| formula | space group | system | experiment | theory | remark | ρab (phonon-limited, 300 K) [uOhm cm] | phonon contribution to the c-axis resistivity at 300 K [uOhm cm] | electron-phonon coupling parameter | average distance an electron travels between collisions at 300 K [nm] |
|---|---|---|---|---|---|---|---|---|---|
| VNi₆In | P4/mmm | - | - | DFT-PBEsol | doubtful | 15.58 | 15.08 | 0.049 | 34.47 |
| HfIrGa₅ | P4/mmm | - | - | DFT-r2SCAN | - | 24.32 | 59.60 | 0.835 | 4.387 |
| Pt3Cd | P4/mmm | - | - | DFT-r2SCAN | - | 11.65 | 32.38 | 0.534 | 7.375 |
| Sc₃S₂ | R-3m | uniaxially strained by +2.4% along [0001] | - | DFT-r2SCAN | - | 102.9 | 66.67 | 0.400 | 2.941 |
| Ru | R-3m | - | Ru (P63/mmc): electron–phonon coupling constant 0.38 (by McMillan's formula); Ru (hcp, P63/mmc): resistivity 7.62 μΩ cm (in the basal plane, 300 K), resistivity 5.82 μΩ cm (along c, 300 K) | DFT-PBEsol | - | 8.594 | 18.51 | 0.554 | 6.407 |
| YNiP₂ | I-4m2 | - | - | DFT-r2SCAN | - | 21.72 | 19.52 | 0.413 | 8.184 |
| Hf₂Ru | P4/mmm | - | - | DFT-PBEsol | - | 22.40 | 39.58 | 0.492 | 6.527 |
| L10 PtPd | - | - | - | DFT-r2SCAN | - | 9.429 | 9.842 | 0.485 | 6.529 |